GGA-PBEsol run on Al2CoRh3Ni2 (#69) finished: Poisson's ratio (Voigt–Reuss–Hill average) = 0.313, polycrystalline P-wave velocity = 6.110 km/s, transverse sound velocity vt of the polycrystalline aggregate = 3.188 km/s, θD from the mean sound velocity = 460.8 K
HSE run on NaRhTe2 (#160) finished: mean atomic volume = 25.5 Å3/atom
GGA-PBEsol run on ScPdGa5 (#123) finished: D(E) averaged from about 0.2 eV below to about 0.2 eV above EF = 0.338 states/eV per atom, Hill-averaged shear modulus GH = 37.83 GPa, Young's modulus (Voigt–Reuss–Hill average) = 99.99 GPa, C11 = 163.2 GPa, C12 = 33.68 GPa, C13 = 72.93 GPa
mBEEF run on Ge3C (#44) (remark: doubtful: it includes the strain energy of another functional's geometry) finished: enthalpy of formation = 0.67 eV per atom
WC run on A15 V3Pt (#223), +0.75% uniaxial strain along [110] finished: calculated bandgap = 0.00 eV; vs lab value: unstrained V3Pt (A15, Pm-3n): band gap 0 eV (a metal, no gap)
GGA-PBEsol run on Sb6O8S (#148) finished: hole effective mass mh* harmonically averaged over directions = 1.032 m0, Hill-averaged shear modulus GH = 24.33 GPa, Young's modulus (Voigt–Reuss–Hill average) = 58.49 GPa, C11 = 89.21 GPa, C12 = 12.54 GPa, C13 = 11.52 GPa
LAK run on CaZn4 (#139) finished: calculated bandgap = 0.00 eV
AM05 run on Cu4Zr2Se3S3 (Cm) (remark: doubtful: it includes the strain energy of another functional's geometry) finished: mixing energy relative to Cu2ZrS3 and Cu2ZrSe3 in the C2/m structure = 8.649 meV atom⁻¹
SevenNet-l3i5 (machine-learned potential) run on ZnO2 (#205), -4.5% biaxial strain in the (001) plane finished: mean atomic volume = 9.7 Å3/atom
evGW0@PBEsol run on CsSnP (#160) finished: calculated bandgap = 0.86 eV
r2SCAN+rVV10 run on TiAu2 (#10) finished: mean atomic volume = 17.0 Å3/atom; vs lab value: TiAu2 (I4/mmm): volume 16.74 Å³/atom (diffraction)
DFT-LDA run on ScNbO4 (#12) finished: enthalpy of formation = -3.47 eV per atom